[PBEsol] CaMnBi2 [No. 129], +3% shear strain between [110] and [001] (remark: not the ground state): N(E) within ~0.2 eV of E_F = 0.679 states/eV per atom, electron spin polarization in an energy window around E_F = -17.76 %, highest spin moment of any atom = 3.646 μ_B; vs experiment: unstrained CaMnBi2 (P4/nmm): ordered moment 3.73 μB (for Mn, 10 K, neutron powder diffraction)
[r2SCAN+rVV10] simple cubic Bi: N(E) within ~0.2 eV of E_F = 0.541 states/eV per atom
[MS2] Ta3Co3Ge2Si [P-6]: N(E) within ~0.2 eV of E_F = 0.672 states/eV per atom
[LDA] InAg3O2 [R-3m], at 7.5 GPa: N(E) within ~0.2 eV of E_F = 0.190 states/eV per atom
[optB86b-vdW] PdNiZn2 [No. 47], +3.6% shear strain between [100] and [001]: N(E) within ~0.2 eV of E_F = 0.273 states/eV per atom, Fermi-surface average of v_F = 8.051 10⁵ m/s, strain energy E_s = 2.723 meV per atom, shear stress τ = 1.998 GPa
[PBEsol] α-Mg, +2% biaxial strain in the (0001) plane, other dimensions held: N(E) within ~0.2 eV of E_F = 0.424 states/eV per atom, Fermi-surface average of v_F = 10.03 10⁵ m/s, strain energy E_s = 4.823 meV per atom, half-trace of the in-plane stress tensor (compression negative) = 1.645 GPa
[PBEsol] TaWMoN3 [No. 156], -1% biaxial strain in the (0001) plane: N(E) within ~0.2 eV of E_F = 0.491 states/eV per atom
[PBEsol] Pb2SbVO6 [No. 25], +1% uniaxial strain along [010], other dimensions held: N(E) within ~0.2 eV of E_F = 0.302 states/eV per atom, electron spin polarization in an energy window around E_F = 80.53 %, highest spin moment of any atom = 1.124 μ_B, strain energy E_s = 0.704 meV per atom, uniaxial stress (tension positive) = 2.079 GPa
[PBE] Pt6CuAl [P4/mmm]: N(E) within ~0.2 eV of E_F = 0.903 states/eV per atom
[LDA] CoNiGe4 [No. 166], -0.5% uniaxial strain along [0001]: N(E) within ~0.2 eV of E_F = 0.316 states/eV per atom, strain energy E_s = 0.129 meV per atom, uniaxial stress (tension positive) = -0.678 GPa
[PBE] W2NbCN2 [No. 6], on the lattice of Ta2NbCN2: N(E) within ~0.2 eV of E_F = 0.371 states/eV per atom
[PW91] Ti4CN3 [No. 65], +0.5% biaxial strain in the (100) plane: N(E) within ~0.2 eV of E_F = 0.380 states/eV per atom